DFT results

With r2SCAN+D3(BJ), we obtain for tetragonal GeSe2 (I-42d, #122) (remark: doubtful: it includes the strain energy of another functional's geometry) an enthalpy of formation of -0.29 eV atom⁻¹. When GeSe2 (phase not stated) is measured, the formation enthalpy is -90 kJ/mol, or -0.311 eV/atom (298 K).

Calculations on trigonal ordered GaP0.5As0.5 (P3m1, #156) with LDA yield an enthalpy of formation of -0.33 eV atom⁻¹.

With r2SCAN, we obtain for orthorhombic CrGe2Se3 (Immm, #71) an enthalpy of formation of -0.30 eV atom⁻¹.

With AM05, we obtain for Ca2CdGe (Fmmm) (remark: doubtful: it includes the strain energy of another functional's geometry) an enthalpy of formation of -0.46 eV atom⁻¹.

With PBEsol+D3, we obtain for CuPt-ordered InGaAs2 (R3m) (remark: doubtful: it includes the strain energy of another functional's geometry) an enthalpy of formation of -0.21 eV atom⁻¹.

Calculations on orthorhombic In3SbAs2 (Cmc21, #36) with MACE-MPA-0+D3(BJ) (machine-learned potential) yield an enthalpy of formation of -0.14 eV atom⁻¹.

With PET-OMAD-S (machine-learned potential), we obtain for a freestanding sheet of trigonal ScGe2SbSe5 (P3m1, #156) (1-layer slab) (remark: doubtful: it includes the strain energy of another functional's geometry) an enthalpy of formation of -0.62 eV atom⁻¹.

Calculations on monoclinic ordered Ta0.5Nb0.5As0.25P0.75 (Cm, #8) with r2SCAN (remark: doubtful: it includes the strain energy of another functional's geometry) yield an enthalpy of formation of -0.97 eV atom⁻¹.

Calculations on monoclinic Mg3STe2 (C2/m, #12) with r2SCAN yield an enthalpy of formation of -1.14 eV atom⁻¹.

With r2SCAN, we obtain for orthorhombic PtGe (remark: doubtful: it includes the strain energy of another functional's geometry) an enthalpy of formation of -0.48 eV atom⁻¹. Experiment gives it a formation enthalpy of -91 kJ/mol, or -0.47 eV per atom (by direct synthesis calorimetry).

Calculations on monoclinic ordered PbTe0.5Se0.5 (Cm, #8) with revTPSS yield an enthalpy of formation of -0.43 eV atom⁻¹.

With PET-MAD-S 1.6+D3(BJ) (machine-learned potential), we obtain for a freestanding sheet of monoclinic BiSb3SeTe5 (Cm, #8) (1-layer slab) an enthalpy of formation of -0.15 eV atom⁻¹.